Crystal, Symmetry, System, Functional, Remark, Result, lab value
SiSn, Fmmm, +1.6% biaxial strain in the (010) plane, PBEsol, -, E_strained − E_unstrained 3.870 meV/atom; ⟨σ_∥⟩ (tension positive) 1.409 GPa, -
B2 MnNi, Pm-3m, under uniaxial strain of +3% in the [001] direction, LAK, -, cell volume per atom 13.3 Å^3/atom, unstrained MnNi (Pm-3m): volume = 13.23 Å³/atom (diffraction)
tetragonal Mg₄RbSb₃, P4/mmm, pressurized to 8 GPa, LDA, -, computed bandgap 0.23 eV, -
orthorhombic In₅PAs₂Sb₂, Imm2, -, M06, -, computed bandgap 0.37 eV, -
trigonal WTa₂SiC₄, P3m1, "+1.6% (0001) biaxial strain, out-of-plane dimension fixed", HSEsol, -, average DOS within approximately ±0.2 eV of the Fermi level 0.374 states/eV per atom; E_strained − E_unstrained 9.841 meV/atom; ⟨σ_∥⟩ (tension positive) 7.640 GPa, -
hexagonal SnHgYb, P6₃mc, (0001)-plane biaxial strain: -1%, PBEsol, doubtful, average DOS within approximately ±0.2 eV of the Fermi level 0.878 states/eV per atom, -
wurtzite beryllium monoxide, P6₃mc, (11-20)-plane biaxial strain: +0.75%, PET-MAD-S 1.6+D3(BJ) (machine-learned potential), -, E_strained − E_unstrained 1.155 meV/atom; ⟨σ_∥⟩ (tension positive) 3.700 GPa, -
zincblende indium mononitride, -, (001)-plane biaxial strain: -1.2%, PET-OMAD-S+D3(BJ) (machine-learned potential), -, direction-averaged lattice contribution to the thermal conductivity at room temperature 101.2 W/mK; lattice thermal conductivity κ_⊥ (normal to c) at room temperature 99.02 W/mK; lattice thermal conductivity in the c direction at room temperature 105.6 W/mK; directionally averaged lattice thermal conductivity at room temperature without isotope scattering 102.2 W/mK, unstrained InN (P63mc): thermal conductivity = 1.2 W/(cm K)
CaCu2GeS4, I222, -, r²SCAN, -, cell volume per atom 20.4 Å^3/atom, -
hexagonal MgPd₂Zr, P6₃/mmc, -, PET-OMAD-S (machine-learned potential), -, cell volume per atom 17.5 Å^3/atom, -
Ca4ZnCdAs4, Cm, -, r²SCAN, -, D_calc 4.302 g/cc; average nearest-neighbor distance 2.741 angstrom; a-axis length 16.17 angstrom; b lattice parameter 4.249 angstrom; c-axis length 7.169 angstrom; lattice angle β of the conventional cell 91.02 °, -
rhombohedral Li₃RuLa₂, R-3m, constrained to the La₂RuZn₃ lattice, LDA, -, average DOS within approximately ±0.2 eV of the Fermi level 0.708 states/eV per atom, -